compound	space group	case	expt.	theory	remark	result
hexagonal BiCu2Sb	P-6m2	biaxially strained by -2% in the (0001) plane	-	BLYP	-	N(E) within ~0.2 eV of E_F 0.454 states/eV per atom; mean Fermi speed 7.690 10⁵ m/s; strain energy per atom 5.488 meV per atom; avg. in-plane stress (+ = tension) -1.968 GPa
zinc-blende BiGa	-	-	-	PBE+D3(BJ)	-	N(E) within ~0.2 eV of E_F 0.102 states/eV per atom
cubic O6Pb2RuTi	Fm-3m	-	-	SevenNet-0 (machine-learned potential)	-	cell volume per atom 13 Å3/atom
cubic PbVO3	Pm-3m	spins alternating (001) planes	PbVO3 (P4mm): volume = 13.53 Å³/atom (300 K, diffraction)	DFT (PBE)	-	cell volume per atom 12 Å3/atom
Au6BSi2	P-62m	-	-	PET-OMat-S (machine-learned potential)	-	elastic stiffness c11 57.28 GPa; elastic stiffness c12 68.64 GPa; elastic stiffness c13 55.11 GPa; elastic stiffness c33 207.3 GPa; elastic stiffness c44 -4.79 GPa
delta-HfN	-	-	shear modulus = 202 GPa (cubic), Young's modulus = 420 GPa (ceramic, 298 K, 5% porosity), C11 = 679 GPa (rock salt), C12 = 119 GPa (rock salt)	LAK	-	Fermi-level density of states 0.305 states/eV per atom; mean Fermi speed 10.95 10⁵ m/s; arithmetic mean of the Voigt and Reuss shear moduli 162.7 GPa; aggregate Young's modulus Y (VRH) 408.6 GPa; elastic stiffness c11 596.8 GPa; elastic stiffness c12 119.7 GPa
MoSSe	P-3m1	+4.5% uniaxial strain along [0001]	-	PBE+D3(BJ)	-	strain energy per atom 5.190 meV per atom; uniaxial stress σ (positive in tension) 1.922 GPa
trigonal ordered Zr0.5Ti0.5S2	P3m1	-	-	rev-vdW-DF2	-	theoretical VBM–CBM gap 0.3 eV
double perovskite AgAsCl6Cs2	-	uniaxially strained by +2.4% along [001]	-	DFT (PBEsol)	-	cell volume per atom 28 Å3/atom
tetragonal As2Pd2Sr	I4/mmm	-	-	DFT (PBEsol)	-	cell volume per atom 19 Å3/atom
cubic HgO4S	F-43m	-	-	DFT (r2SCAN)	-	m_e* 0.48 m_0
trigonal Se2Ti	P-3m1	constrained to the HfSe2 lattice	unstrained Se2Ti (P-3m1): C11 = 120 GPa; unstrained Se2Ti (trigonal, P-3m1): C12 = 42 GPa (single crystal, inelastic neutron scattering)	PBE+D3(BJ)	-	mean Fermi speed 2.586 10⁵ m/s; arithmetic mean of the Voigt and Reuss shear moduli 15.91 GPa; aggregate Young's modulus Y (VRH) 34.17 GPa; elastic stiffness c11 72.90 GPa; elastic stiffness c12 6.85 GPa; elastic stiffness c13 -0.89 GPa
tetragonal BiNbO6Sr2	P4/mmm	-	-	MACE-MPA-0 (machine-learned potential)	-	lowest q = 0 optical phonon frequency ν_opt (minus sign if imaginary) -245.3 1/cm
orthorhombic As4Cd2NbSb	Pmm2	-	-	DFT (PBEsol)	-	formation energy per atom 0.1 eV/atom
orthorhombic CMoPbSn	Pmm2	-	-	PET-OMAD-S (machine-learned potential)	-	formation energy per atom 0.8 eV/atom
orthorhombic HfO2	Pbca	-	volume = 11.04 Å³/atom (diffraction)	DFT (PBEsol)	-	cell volume per atom 13 Å3/atom
alpha-Cr2O3	-	biaxially strained by -1% in the (10-10) plane	-	MACE-MPA-0 (machine-learned potential)	-	strain energy per atom 2.162 meV per atom; avg. in-plane stress (+ = tension) -3.426 GPa
monoclinic ordered Hf0.25Zr0.25Ti0.5Si2	Cm	biaxially strained by +1% in the (001) plane	-	PET-OMAD-S (machine-learned potential)	-	cell volume per atom 15 Å3/atom
wurtzite MgTe	P63mc	-	volume = 33.00 Å³/atom (diffraction)	DFT (r2SCAN)	-	cell volume per atom 34 Å3/atom
rock-salt BaO	-	-	-	GLLB-SC	-	hole effective mass (harmonic mean over directions) 1.046 m_0
Al3PAs2	P3m1	on the lattice of Ga3PAs2	-	B3LYP	-	theoretical direct gap E_g,dir 3.270 eV
hexagonal PTa	P-6m2	-	-	DFT (PBE)	-	N(E) within ~0.2 eV of E_F 0.151 states/eV per atom; mean Fermi speed 4.134 10⁵ m/s
trigonal Al3AsPSb	P3m1	biaxially strained by -4.5% in the (0001) plane	-	DFT (r2SCAN)	-	strain energy per atom 52.14 meV per atom; avg. in-plane stress (+ = tension) -7.918 GPa
trigonal FMn7NaO7	P3m1	under uniaxial strain of +1.6% in the [0001] direction, other dimensions fixed	-	DFT (PBE)	not the ground state	net magnetic moment μ 2.2 μB/atom